Simulation summary

We ran r2SCAN+rVV10 on the (103) surface of Rh2InAl (P4/mmm) and found that its vacuum work function is 4.64 eV.
When BeZnTe2 (P-4m2) is calculated with r2SCAN+rVV10, the cell volume per atom is 25.2 Å³/atom.
We ran DFT (r2SCAN) on GaFe (R-3m) and found that its largest local moment is 2.68 Bohr magnetons, its μ_0M_s is 1.03 T, its modulus of the electron spin polarization P(EF) is 64 % and its energy change from FM to the most stable non-FM ordering is 7 meV per magnetic atom.
When AgReTaTi (P4/nmm) is calculated with DFT (r2SCAN), the magnetic moment is 0.00 Bohr magnetons per atom.
We ran DFT (r2SCAN) on indium orthotantalate (P4/m) and found that its heat of formation is -2.48 eV per atom.
When NbNa2SbO6 (R-3) is calculated with DFT (r2SCAN), the bulk modulus is 87 GPa.
We ran DD-r2SCANH with spin-orbit coupling on TiTl4S4 (P-43m) and found that its DD-r²SCANH direct–fundamental gap difference Eg,dir − Eg is 0.27 eV.
When Mg5Lu2O8 (I4/mmm) is calculated with hybrid DFT (HSE06), the computed band-gap energy is 5.34 eV.
When SmBS3 (Pna21) is calculated with DFT (r2SCAN), the cell volume per atom is 19.9 Å³/atom. As measured, SmBS3 (Pna21) has a volume of 19.53 Å³/atom (298 K, diffraction).
We ran DFT (r2SCAN) on V4Mo2C5 (C2/m) and found that its G is 166 GPa and its tensile modulus is 403 GPa.
We ran hybrid DFT (HSE06) on arsenic monoxide (P3m1) and found that its computed minimum direct band gap is 4.28 eV and its computed band gap including spin-orbit coupling is 4.17 eV.
We ran DFT (r2SCAN) on ReMoN (Pnnm) and found that its cell volume per atom is 11.6 Å³/atom.
We ran DFT (r2SCAN) on HfTa2N5 (Cmcm) and found that its G is 75 GPa and its tensile modulus is 202 GPa.
When the (331) surface of K2Pd6Si (Fm-3m) is calculated with DFT (r2SCAN), the vacuum work function is 2.51 eV.
We ran r2SCAN+rVV10 on TiTl2O5 (Pnma) and found that its stabilisation energy of the self-trapped hole relative to the delocalised hole is 0.41 eV and its self-trapped hole (STH) level above Ev is 1.11 eV.
When the (11-23) surface of Sr12Ca4BiAs3Te10 (R3m) is calculated with r2SCAN+rVV10 (remark: may be polar), the surface energy is 0.79 J m⁻².
When In4Ni4LaNa (P2/m) is calculated with DFT (PBEsol), the G is 26 GPa and the tensile modulus is 69 GPa.
We ran DFT (r2SCAN) on BaLa2O4 (P21/m) and found that its theoretical density is 5.51 g cm⁻³, its formation energy with respect to competing phases is 101 meV/atom and its cohesive energy per atom is 6.37 eV per atom.
When VNiO3 (P-1) is calculated with r2SCAN+U, the largest local moment is 1.65 Bohr magnetons, the μ_0M_s is 0.00 T and the energy change from FM to the most stable non-FM ordering is -31 meV per magnetic atom.
We ran r2SCANh on ReW7Lu15PbO48 (P1) and found that its heat of formation is -3.13 eV per atom.
We ran hybrid DFT (HSE06) on WTeSe (Pnma) and found that its computed band-gap energy is 1.43 eV.
When a (11-23)-oriented surface of Ag14Pd3Ba2 (R-3m) is calculated with DFT (r2SCAN), the surface energy is 0.93 J m⁻².
When Be2ZnMgTe4 (P2_1) is calculated with a search for surface states (r2SCAN+rVV10) (remark: may differ on a face or cut of like energy), the computed in-gap extent of unoccupied surface states below the bulk CBM is 0.00 eV, the computed intrusion of filled surface bands into the bulk gap is 0.00 eV and the computed part of the energy gap Eg taken up by surface states is 0.00 eV.
When Te24O49 (P1) is calculated with r2SCAN+rVV10, the stabilisation energy of the self-trapped hole relative to the delocalised hole is 1.13 eV and the self-trapped hole (STH) level above Ev is 2.35 eV.
We ran r2SCAN+rVV10 on Gd2BaKONI4 (C2/m) and found that its computed band-gap energy is 1.36 eV.
When VNi4Mg13O18 (P4/nmm) is calculated with r2SCAN+U, the G is 127 GPa and the tensile modulus is 307 GPa.
When Ge12Si5 (Fd-3m) is calculated with hybrid DFT (HSE06), the cell volume per atom is 25.3 Å³/atom.
When F on O's site in Sb2O3 (P21/c) is calculated with the study of a defect (r2SCAN+rVV10, against HSE06's band edges), the ΔHf of the defect at EF = E_VBM + Eg/2 in its most favorable growth limit is 0.51 eV.
When Ni2TiO4 (Fd-3m) is calculated with r2SCAN+U, the theoretical density is 5.23 g cm⁻³ and the formation energy with respect to competing phases is 3 meV/atom.
We ran HSE06 (on a learned potential's structures, which DFT didn't relax again where its forces were small, with any size correction from that potential's own relaxations, and in HSE06's lattice) on CrFeLi2O4 (C2/m) (ion: H, by: interstitial, directions: 1) and found that its HSE06-calculated migration energy Em of H_i along the easiest route is 0.56 eV.
We ran RPBE on the (0001) surface of ThPt3 (P63/mmc) (remark: on (0001), nearest to Pt) and found that its RPBE activation energy for O2* dissociation is 0.22 eV and its RPBE dissociative adsorption energy of O2 (adjacent fragments) is -3.05 eV.
We ran DFT (r2SCAN) on titanium(IV) oxide (Cmce) and found that its bulk modulus is 198 GPa. When TiO2 (rutile, P42/mnm) is measured, the bulk modulus is 211 GPa.